Calculated properties

Task: estimate the r²SCAN result for MgZnO2 [R-3m] (temperature: 300).
Answer: κ_L along c at 300 K (r2SCAN-BTE) 9.97 W/(m K)

Task: estimate the r2SCAN+rVV10 result for HgCdSe2 [P-4m2] (temperature: 300).
Answer: κ_L along c at 300 K (r2SCAN-BTE) 0.51 W/(m K)

Task: estimate the r²SCAN result for Ba2SiAs4 [I-42d] (temperature: 300).
Answer: κ_L along c at 300 K (r2SCAN-BTE) 1.11 W/(m K)

Q: What does r²SCAN give for HfSiO4 [I41/amd] (temperature: 300)?
A: The κ_L along c at 300 K (r2SCAN-BTE) is 22.20 W/(m K) and the r2SCAN lattice thermal conductivity to linear CTE ratio κ_L/α at 300 K is 7.23 MW/m.
In the lab, it shows a thermal conductivity of 11 W/(m K) (polycrystal, 295 K).

Task: estimate the r²SCAN result for CdSb2O4 [P42/mbc] (temperature: 300).
Answer: κ_L along c at 300 K (r2SCAN-BTE) 2.65 W/(m K)

Task: estimate the r²SCAN result for CuBO2 [I-4m2] (temperature: 300, grain: 20).
Answer: κ_L along c at 300 K (r2SCAN-BTE) 59.26 W/(m K)

Task: estimate the r²SCAN result for ZnMoO4 [P-1] (temperature: 300).
Answer: κ_L along c at 300 K (r2SCAN-BTE) 1.22 W/(m K)

Q: What does r²SCAN give for chalcopyrite BeSiN2 (temperature: 300)?
A: The κ_L along c at 300 K (r2SCAN-BTE) is 205.03 W/(m K).

Task: estimate the r²SCAN result for Cs2PbSi [I-42d] (temperature: 300).
Answer: κ_L along c at 300 K (r2SCAN-BTE) 0.19 W/(m K)

Q: What does r²SCAN give for Li2BeGeS4 [Pc] (temperature: 300)?
A: The κ_L along c at 300 K (r2SCAN-BTE) is 11.99 W/(m K).

Task: estimate the r2SCAN+rVV10 result for CsHgGaS3 [C2/c] (temperature: 300).
Answer: κ_L along c at 300 K (r2SCAN-BTE) 0.39 W/(m K)

Task: estimate the r2SCAN+rVV10 result for ZnSnN2 [P-4m2] (temperature: 300).
Answer: κ_L along c at 300 K (r2SCAN-BTE) 57.46 W/(m K)

Q: What does r²SCAN give for In2Ge2O7 [Fd-3m] (temperature: 300)?
A: The κ_L along c at 300 K (r2SCAN-BTE) is 2.60 W/(m K).

Q: What does r2SCAN+rVV10 give for RaBaCe2As4 [Imma] (temperature: 300)?
A: The κ_L along c at 300 K (r2SCAN-BTE) is 3.89 W/(m K).

Task: estimate the r2SCAN+rVV10 result for SrAgAs [P63/mmc] (temperature: 300, grain: 50).
Answer: κ_L along c at 300 K (r2SCAN-BTE) 2.27 W/(m K) and lattice thermal conductivity relative to bulk for a grain size of 50 nm at 300 K (dispersion-corrected r2SCAN) 65 %

Task: estimate the r2SCAN+rVV10 result for GeS2-II (temperature: 300).
Answer: κ_L along c at 300 K (r2SCAN-BTE) 9.38 W/(m K)

Q: What does r²SCAN give for Cu2Be13Te14 [Pm] (temperature: 300)?
A: The κ_L along c at 300 K (r2SCAN-BTE) is 3.83 W/(m K).

Task: estimate the r²SCAN result for Ba4HfAs4 [P-43n] (temperature: 300).
Answer: κ_L along c at 300 K (r2SCAN-BTE) 0.93 W/(m K)

Q: What does r²SCAN give for MgBe13Te14 [P3] (temperature: 300)?
A: The κ_L along c at 300 K (r2SCAN-BTE) is 31.26 W/(m K).

Q: What does r²SCAN give for BaCu2O4 [I41/a] (temperature: 300)?
A: The κ_L along c at 300 K (r2SCAN-BTE) is 6.78 W/(m K).

Task: estimate the r²SCAN result for orthorhombic ZnGeN2 (temperature: 300, grain: 20).
Answer: κ_L along c at 300 K (r2SCAN-BTE) 68.84 W/(m K)

Q: What does r²SCAN give for wurtzite GaN [P63mc] (temperature: 300)?
A: The κ_L along c at 300 K (r2SCAN-BTE) is 232.21 W/(m K).
As measured, it has a thermal conductivity of 225 W/(m K) (wurtzite, along c, low defect density, natural isotopes).

Task: estimate the r2SCAN+rVV10 result for Pr2Sn2O7 pyrochlore (temperature: 300).
Answer: κ_L along c at 300 K (r2SCAN-BTE) 6.66 W/(m K)

Task: estimate the r²SCAN result for Cu3TaTe2Se2 [Cmm2] (temperature: 300).
Answer: κ_L along c at 300 K (r2SCAN-BTE) 4.01 W/(m K)

Task: estimate the r²SCAN result for rock-salt CaS [Fm-3m] (temperature: 300).
Answer: κ_L along c at 300 K (r2SCAN-BTE) 27.10 W/(m K)

Q: What does r2SCAN+rVV10 give for ZnBe3Se4 [P-43m] (temperature: 300)?
A: The κ_L along c at 300 K (r2SCAN-BTE) is 29.43 W/(m K).

Q: What does r2SCAN+rVV10 give for MgAl2Te4 [R-3m] (temperature: 300)?
A: The κ_L along c at 300 K (r2SCAN-BTE) is 1.35 W/(m K).

Task: estimate the r²SCAN result for chalcopyrite ZnSiAs2 (temperature: 300).
Answer: κ_L along c at 300 K (r2SCAN-BTE) 20.97 W/(m K)
Measurements on it find a thermal conductivity of 14 W/(m K) (298 K).

Q: What does r²SCAN give for MgBe2S3 [Imm2] (temperature: 300, grain: 20)?
A: The κ_L along c at 300 K (r2SCAN-BTE) is 29.71 W/(m K).

Q: What does r2SCAN+rVV10 give for Al2SbTe [P-3m1] (temperature: 300)?
A: The κ_L along c at 300 K (r2SCAN-BTE) is 1.82 W/(m K).

Q: What does r²SCAN give for Cs2Co2PtTe6 [P21/c] (temperature: 300)?
A: The κ_L along c at 300 K (r2SCAN-BTE) is 1.16 W/(m K).

Task: estimate the r²SCAN result for GaAl4As5 [R3m] (temperature: 300).
Answer: κ_L along c at 300 K (r2SCAN-BTE) 33.16 W/(m K)